YbZrS2F2 (P4mm) by SevenNet-0 (machine-learned potential) (remark: without LO-TO splitting) → highest optical phonon frequency at Γ 415 cm-1
WMoN2 (P63/mmc) by r²SCAN (remark: without LO-TO splitting) → highest optical phonon frequency at Γ 566 cm-1
Ga2AlSbAs2 (I-4m2) by PET-OMAD-S (machine-learned potential) (remark: without LO-TO splitting) → highest optical phonon frequency at Γ 350 cm-1
AlBN2 (P3m1) by GGA-PBEsol (remark: without LO-TO splitting) → highest optical phonon frequency at Γ 1020 cm-1
CuAu-ordered AlGaN2 (P-4m2), -2% equibiaxial strain in (001) by r2SCAN+D3(BJ) (remark: without LO-TO splitting) → highest optical phonon frequency at Γ 743 cm-1
Sr2HfSnO6 (I4/m) by SevenNet-l3i5 (machine-learned potential) (remark: without LO-TO splitting) → highest optical phonon frequency at Γ 775 cm-1
HfZr2SiS8 (P-4m2) by MACE-MPA-0 (machine-learned potential) (remark: without LO-TO splitting) → highest optical phonon frequency at Γ 345 cm-1
ScAgF4 (R-3m) by SevenNet-0 (machine-learned potential) (remark: without LO-TO splitting) → highest optical phonon frequency at Γ 447 cm-1
Hg2SSe (P3m1), uniaxial strain ∥ [0001]: +2% by GGA-PBEsol (remark: without LO-TO splitting) → highest optical phonon frequency at Γ 240 cm-1
α-quartz SiO2 (P3221), +2% biaxial strain in the (0001) plane by PET-OMAD-S (machine-learned potential) (remark: without LO-TO splitting) → highest optical phonon frequency at Γ 1127 cm-1 [lab value: unstrained SiO2 (P3221): highest zone-centre phonon 1157 cm⁻¹ (1.5 K, infrared reflectivity fit)]
CuAu-I-type Ga2SbAs by PET-OMAD-S+D3(BJ) (machine-learned potential) (remark: without LO-TO splitting) → highest optical phonon frequency at Γ 249 cm-1
TiGaAl2Sb4 (P-4m2) by GGA-PBE (remark: without LO-TO splitting) → highest optical phonon frequency at Γ 309 cm-1